Calculated properties

[SevenNet-l3i5 (machine-learned potential)] Fe4Se3Te in Pmm2: volume = 16.3 Å3/atom
[MACE-MPA-0 (machine-learned potential)] orthorhombic Hf2ZrTiO8 in No. 25, biaxially strained by +1% in the (001) plane: volume = 20.4 Å3/atom
[DFT (PBE)] cubic InAgO in No. 216: volume = 17.3 Å3/atom
[DFT-LDA] D022 TiAl3: volume = 15.2 Å3/atom
[DFT (PBEsol)] pyrite-type GeO2, 3 GPa: volume = 8.6 Å3/atom; vs measured: GeO2 (P42/mnm) at ambient pressure: volume = 9.23 Å³/atom (diffraction)
[SevenNet-l3i5 (machine-learned potential)] orthorhombic Ta2NbWMo2 in No. 35: volume = 17.0 Å3/atom
[PBE+D3(BJ)] hexagonal WPI in No. 187: volume = 19.5 Å3/atom
[DFT (PBE)] rhombohedral BaTiO3 in R3m, +2% uniaxial strain along [0001]: volume = 13.8 Å3/atom; vs measured: unstrained BaTiO3 (R3m): volume = 12.84 Å³/atom (diffraction)
[MACE-MPA-0 (machine-learned potential)] tetragonal SrMgNb2O6 in No. 123: volume = 13.2 Å3/atom
[PET-MAD-S 1.6 (machine-learned potential)] hexagonal LaAl3C3 in No. 194: volume = 13.4 Å3/atom
[EAM (force field)] monoclinic Co5Pd2 in No. 12, biaxially strained by +3% in the (100) plane: volume = 12.7 Å3/atom
[SevenNet-0 (machine-learned potential)] monoclinic Pb4C3Ge in No. 8: volume = 21.7 Å3/atom
[PET-OMAD-S (machine-learned potential)] rhombohedral RbLaS2 in No. 166: volume = 29.8 Å3/atom; vs measured: volume = 30.54 Å³/atom (293 K, diffraction)
[DFT (PBEsol)] CsCl-type SiRu in Pm-3m: volume = 12.4 Å3/atom
[SevenNet-0 (machine-learned potential)] orthorhombic WMoC2 in No. 25, +0.8% [010] uniaxial strain: volume = 10.6 Å3/atom
[DFT (PBEsol)] Zn2GeSiN4 in Pc, +1.2% uniaxial strain along [001]: volume = 10.9 Å3/atom
[DFT-LDA] 4H-SiC in No. 186, P63mc starting geometry (form 2): volume = 10.3 Å3/atom; vs measured: SiC (27-layer polytype, R3m): volume = 10.34 Å³/atom (diffraction)
[PBE+U] Rb5Mn2FeO6 in I-42d: volume = 21.2 Å3/atom
[MACE-MPA-0 (machine-learned potential)] tetragonal Ga2AlP3 in No. 119: volume = 20.8 Å3/atom
[GFN1-xTB (tight binding)] monoclinic GeSi2N4 in No. 11, biaxially strained by +0.8% in the (001) plane: volume = 11.9 Å3/atom
[rigid-ion Morse (force field)] orthorhombic Sr2TiSnO6 in No. 25, 5 GPa (remark: doubtful): volume = 12.4 Å3/atom
[r2SCAN+rVV10] orthorhombic W2MoReS8 in No. 25: volume = 18.1 Å3/atom
[PET-OMAD-S (machine-learned potential)] rhombohedral HfZr4CN4 in No. 166, +3% [0001] uniaxial strain: volume = 12.0 Å3/atom
[r2SCAN meta-GGA] monoclinic W3MoGe2Si6 in No. 12, biaxially strained by -3% in the (100) plane: volume = 13.2 Å3/atom
[PET-OMAD-S (machine-learned potential)] TaNbN2 in Imm2: volume = 10.7 Å3/atom
[DFT (PBEsol)] CoCuAl in P3m1: volume = 11.9 Å3/atom
[DFT (PBE)] TiSnSe4 in I-4m2: volume = 28.8 Å3/atom
[DFT (PBEsol)] hexagonal Ta4RuN5 in No. 187: volume = 10.6 Å3/atom
[r2SCAN meta-GGA] monoclinic Cd5ZnO6 in No. 10: volume = 12.6 Å3/atom
[DFT (PBEsol)] monoclinic HfSn3O8 in No. 12: volume = 12.3 Å3/atom
[DFT (PBEsol)] KAlZr2O6 in Amm2: volume = 18.0 Å3/atom
[DFT (PBEsol)] rhombohedral CuCoOSe in No. 160: volume = 13.8 Å3/atom